Computed values

With PW91, we obtain for the (100) facet of orthorhombic B₂Ru (5.7 Å slab) an E_vac − E_F of 5.1 eV. Calculations on tin replacing carbon (site 2 of 3) in CSi in C2, monoclinic (1 of 15 replaced) with DFT-PBE yield a lattice constant a of 4.420 Å, a cell length b of 14.13 Å, a unit-cell edge length c of 3.094 Å, an average bond length at the dopant site (4 nearest neighbors) of 2.438 Å and a relative change in mean atomic volume of 6.607 %. Calculations on the (110) surface of MnFe in P4/mmm (6.9 Å film) with DFT-PBEsol (remark: doubtful) yield a mean distance to the closest neighbouring atom of 2.318 Å, a geometric slab thickness excluding atomic radii of 5.023 Å and a closest atom–atom distance of 2.298 Å. Calculations on the (110) facet of rutile-type O₂Si (9.0 Å slab) with PBE+D3(BJ) yield a calculated E_g of 3.5 eV. When bulk O2Si (P42/mnm) is measured, the optical gap is 8.75 eV (single crystal, 290 K, optical absorption threshold). With rSCAN, we obtain for a 2D sheet of tolbachite (Cl₂Cu) (thickness of 2 layers) an IP of 7.2 eV. With DFT-PBE, we obtain for hexagonal GeO₂ a calculated max. energy gap near E_F of 3.460 eV and a calculated gap between the highest occupied and lowest unoccupied levels of 3.460 eV. Experimentally, it has a band gap of 6.6 eV (hexagonal, quartz type). Calculations on FeB-type SiTi in Pnma, orthorhombic with PW91 yield a N(E) within ~0.2 eV of E_F of 0.312 states/eV per atom. With HSE06@PBE, we obtain for the (110) facet of CdMgO₂ in P4/mmm, tetragonal (11.5 Å slab) an IP of 5.4 eV. Calculations on GeN₈Si₂SnZr₂ in Pm, monoclinic with DFT-PBE yield an average distance d_avg from Sn to the 4 nearest atoms of 2.030 Å and an average distance d_avg from Zr to the 4 nearest atoms of 2.073 Å. Calculations on Hf₂Se₄Te₂Ti in P3m1, trigonal with DFT-r2SCAN (remark: doubtful) yield a N(E) within ~0.4 eV of E_F of 0.176 states/eV per atom. With DFT-PBE, we obtain for the (10-10) facet of Ag₄Li₂MgZn in R-3m, rhombohedral (5.3 Å slab) a mean distance to the closest neighbouring atom of 2.714 Å, a geometric slab thickness excluding atomic radii of 3.917 Å and a closest atom–atom distance of 2.669 Å. Calculations on Mo₄S₅Se₃ in P3m1, trigonal with rev-vdW-DF2 yield a lattice constant a of 3.216 Å and a unit-cell edge length c of 25.17 Å.